First-principles data

| Formula | Space group | Case | Theory | Remark | Result | experimental value |
|---|---|---|---|---|---|---|
| TiGe2 | Immm | (010) surface, 7.0 Å film | PBE | - | electronic DOS in a window of about ±0.2 eV centered on the Fermi energy 0.628 states/eV per atom | - |
| w-BN | P63mc | C substituting for N, 1 in 18 | PBE+D3 | doubtful: it includes the strain energy of another functional's geometry | ΔE_sub 4.42 eV | - |
| Ac (actinium) | Fm3̄m | - | PBEsol | - | electronic DOS in a window of about ±0.4 eV centered on the Fermi energy 1.628 states/eV per atom | - |
| Al₉Nb₂Ta | Immm | neutral vacancy on the Nb sublattice (V_Nb), 36-atom cell, from the pure elements | PBEsol | - | defect formation energy 2.51 eV | - |
| GaN₂Sc | Pmmn | - | PBE | - | a-axis length 3.114 Å; lattice constant b 4.490 Å; length of lattice vector c 6.116 Å | - |
| KLiMnO₂ | C2/m | neutral vacancy on the O sublattice (V_O) (5-fold site), 30-atom cell | RPBE | - | highest spin magnetic moment among all atomic sites 4.474 μ_B | - |
| GaInN₈Sc₄Y₂ | Fmm2 | - | PET-OMat-S (machine-learned potential) | - | heat of formation -1.33 eV/atom | - |
| tetragonal germanium disulfide | I4̄2d | (110) surface plane, 9.8 Å film | rev-vdW-DF2 | - | ionization energy 6.35 eV | - |
| SrSn2Pb | P4/mmm | - | SCAN | doubtful | electronic DOS in a window of about ±0.4 eV centered on the Fermi energy 0.470 states/eV per atom | - |
| Zr4Te3SSe4 | - | sheet | PET-MAD-S 1.6 (machine-learned potential) | doubtful: the cell and its end members may not have kept one structure | mixing energy relative to isostructural ZrSSe and ZrTeSe sheets -1.174 meV/atom | - |
| CoNiGeSi | Pmc21 | - | MACE-MPA-0 (machine-learned potential) | - | V/N 12.6 Å^3/atom | - |
| O₄TiV | P4̄2₁m | (100) surface plane, 6.9 Å film | PBE | - | workfunction 5.45 eV | - |
| stishovite (silica) | - | (100) surface plane, 10.5 Å film | RPBE+D3 | doubtful: it includes the strain energy of another functional's geometry | surface energy γ 1.30 J m⁻² | SiO2 (phase not stated): mean surface energy = 0.2577 J/m² (powder, filler surface in air, sum of dispersion and polar components, gravimetric wetting measurement) |
| B1 zirconium nitride | - | - | MACE-MPA-0 (machine-learned potential) | - | GH 127.1 GPa; E_VRH 326.0 GPa; single-crystal elastic constant C11 482.7 GPa; single-crystal elastic constant C12 133.6 GPa; single-crystal elastic constant C44 102.6 GPa | shear modulus = 153 GPa (rock salt, average shear modulus), Young's modulus = 510 GPa (fcc), C11 = 471 GPa (rock salt), C12 = 88 GPa (295 K, neutron scattering), C44 = 138 GPa (rock salt) |
| NaH (sodium hydride) | Fm3̄m | (110) surface plane, 8.5 Å film | LDA | - | electron affinity χ 1.47 eV | - |
| CoGe₂RuV₂ | Pmn2₁ | - | LDA | doubtful: it includes the strain energy of another functional's geometry | heat of formation -0.25 eV/atom | - |
| wurtzite aluminum arsenide | - | (112̄0) surface plane, 12.1 Å film | PBE0@PBE | - | ionization energy 6.15 eV | AlAs (F-43m): ionisation energy = 6 eV |
| BiInSb₂Te₆ | Cm | - | PBE+D3 | doubtful: it includes the strain energy of another functional's geometry | heat of formation -0.24 eV/atom | - |
| C₂NbSiTa₂ | I4mm | Nb-site Mo (Mo_Nb), 1 in 5 | BLYP | doubtful: it includes the strain energy of another functional's geometry | ΔE_sub 0.84 eV | - |
| SiC (silicon carbide) | P3m1 | neutral O at an interstitial site (Oᵢ), 40-atom cell, from the pure elements | r2SCAN | - | defect formation energy 1.23 eV | - |
| InAlO3 | C2/m | (100) surface, 12.6 Å film | PBEsol | - | calculated band gap 2.55 eV | - |
| Na | P63/mmc | (0001) surface, 6.2 Å film | PBEsol+D3(BJ) | - | workfunction 3.00 eV | Na (Im-3m): work function = 2.75 eV |
| wurtzite cadmium sulfide | - | (112̄0) surface plane, 4.2 Å film | PBE | - | ionization energy 6.16 eV | CdS (P63mc): ionisation energy = 7.21 eV |
| Mo₂ReS₃Se₃ | Cm | atomically thin sheet, 2 layers | PBE+D3(BJ) | doubtful: the cell may not be fully relaxed | mean nearest-neighbour distance 2.436 Å | - |